First-principles data

According to r2SCAN, Cu2CoAlO4 (P2/m) has an average volume per atom of 9.8 Å3/atom.
According to r2SCAN, Al3Pt2Ti (Pn-3m) has an average volume per atom of 17.6 Å3/atom.
According to r2SCAN, Mg4BaGe2 (P4_2/mnm) has an average volume per atom of 24.2 Å3/atom.
According to r2SCAN, LaAgO2 (R-3m) has an average volume per atom of 19.4 Å3/atom.
According to r2SCAN, AuTi3O (Pm-3m) has an average volume per atom of 14.0 Å3/atom.
According to r2SCAN, SnYTe (P4/nmm) has an average volume per atom of 28.3 Å3/atom.
According to HSE06, LiCsTe (P6_3/mmc) has an average volume per atom of 37.7 Å3/atom.
According to r2SCAN, Nb2ThO6 (C2/m) has an average volume per atom of 14.1 Å3/atom.
According to r2SCAN, YPd3Be2 (P6/mmm) has an average volume per atom of 14.9 Å3/atom.
At the r²SCAN+rVV10 level, ZnCaI (P-3m1) shows an average volume per atom of 30.7 Å3/atom.
According to r2SCAN, Mg3NiPt2Sn3 (P-62m) has an average volume per atom of 18.1 Å3/atom.
According to r²SCAN+rVV10, Hf2ScSe6 (P-31m) has an average volume per atom of 24.8 Å3/atom.
According to r2SCAN, IrPS (Pmn21) has an average volume per atom of 15.6 Å3/atom.
At the r²SCAN+rVV10 level, β-Li2SO4 (P2_1/c) shows an average volume per atom of 11.4 Å3/atom. In experiments on it, the volume is 11.70 Å³/atom (diffraction).
According to r2SCAN, MoO3 (Ama2) has an average volume per atom of 13.1 Å3/atom. As measured, MoO3 (Pnma) has a volume of 12.68 Å³/atom (293 K, diffraction).
According to r²SCAN+rVV10, Hg2BO3 (C2/m) has an average volume per atom of 15.4 Å3/atom.
According to r²SCAN+rVV10, SnNbCl7 (Cm) has an average volume per atom of 27.6 Å3/atom.
At the PBEsol level, Nb2O5 (C2) shows an average volume per atom of 13.7 Å3/atom. As measured, Nb2O5 (C2/c) has a volume of 11.91 Å³/atom (diffraction).
At the LDA level, Zn3WN4 (I-42m) shows an average volume per atom of 11.6 Å3/atom.
At the r2SCAN level, CaY2H4O2 (C2/m) shows an average volume per atom of 12.8 Å3/atom.
At the r2SCAN level, SnNa2O3 (C2/m) shows an average volume per atom of 12.0 Å3/atom.
According to PBE, AuSr2 (I4/mmm) has an average volume per atom of 36.4 Å3/atom.
According to r²SCAN+rVV10, NbSr2O4 (Cmce) has an average volume per atom of 14.5 Å3/atom.
At the r2SCAN level, BaSmCo2O6 (P4/mmm) shows an average volume per atom of 11.3 Å3/atom.
At the r2SCAN level, RbClF4 (P4/m) shows an average volume per atom of 19.6 Å3/atom.
At the HSE06 level, CdO (P4_2/mnm) shows an average volume per atom of 17.1 Å3/atom. When CdO (Fm-3m) is measured, the volume is 12.95 Å³/atom (diffraction).
According to r2SCAN, inverse perovskite BaLiF3 has an average volume per atom of 12.6 Å3/atom.
At the r²SCAN+rVV10 level, Ga2Te5 (I4/m) shows an average volume per atom of 31.4 Å3/atom.
According to r2SCAN, SrTeO3 (R3c) has an average volume per atom of 16.7 Å3/atom. Experimentally, SrTeO3 (C2) has a volume of 17.89 Å³/atom (295 K, diffraction).
According to r²SCAN+rVV10, Zn2Ca2I (P6_3/mmc) has an average volume per atom of 27.1 Å3/atom.
At the PBEsol level, BiPbZr6 (Pm-3) shows an average volume per atom of 22.1 Å3/atom.
According to r2SCAN, BiSrRbO3 (P3) has an average volume per atom of 21.0 Å3/atom.